Calculations on Ga3PtPd2Zr3Li3 (Imm2) with optB88-vdW (remark: doubtful: it includes the strain energy of another functional's geometry) yield a mixing energy relative to LiZrPtGa and LiZrPdGa in the F-43m structure of 0.216 meV/atom.

Calculations on Y6SbO12 (R-3) with r2SCAN yield an average DOS within approximately ±0.4 eV of the Fermi level of 0.556 states/eV per atom.

Calculations on Ru3Sc3BP2 (P-62m) with PBEsol yield a volume per atom of 13.7 A^3/atom.

Calculations on Au3PdTi2 (P4mm) with HSE06 yield a ΔHf of -0.57 eV per atom.

Measurements on Li2O (Fm-3m) find a volume of 8.19 Å³/atom (diffraction). Calculations on antifluorite Li2O with PBEsol yield a volume per atom of 8.0 A^3/atom.

With r2SCAN, we obtain for GaInAs2 (R-3m) a volume per atom of 20.9 A^3/atom.

With r²SCAN0, we obtain for orthorhombic LaInO3 (Pnma) (-2.25% uniaxial strain along [100], other dimensions held) a computed band gap of 5.81 eV.

Calculations on TiMo2Se6 (C2/m) with rVV10 yield a GH of 22.81 GPa, an isotropic Young's modulus in the Voigt–Reuss–Hill (VRH) scheme of 58.04 GPa and a Poisson's ratio (Hill) of 0.272.

With LDA, we obtain for TaCu2In (Fm-3m) (on the lattice of TaOs2In) an average DOS within approximately ±0.2 eV of the Fermi level of 0.532 states/eV per atom and a mean carrier speed at the Fermi energy of 3.390 10⁵ m/s.

With LDA, we obtain for PdBaO3 (P6_322) a volume per atom of 16.4 A^3/atom.

When AgK2Sb (C2221) is measured, the volume is 33.97 Å³/atom (diffraction). With r2SCAN, we obtain for AgK2Sb (Cmcm) a volume per atom of 34.2 A^3/atom.

Calculations on In3GaN3Sb (Pm) with BEEF-vdW yield a ΔHf of 0.27 eV per atom.

Calculations on WCoF6 (R-3) with r2SCAN (remark: without LO-TO splitting) yield a highest Γ-point phonon frequency of 606 1/cm.

Calculations on CaMgC3 (Pmn21) with PBEsol yield a volume per atom of 14.4 A^3/atom.

With PBEsol, we obtain for ZnAu2MgBa (F222) a computed band gap of 0.00 eV.

Calculations on TlCdCl (P4/nmm) with r2SCAN yield an average DOS within approximately ±0.4 eV of the Fermi level of 0.117 states/eV per atom and a frequency of the highest optical mode at Γ in the computed cell of 112.3 1/cm.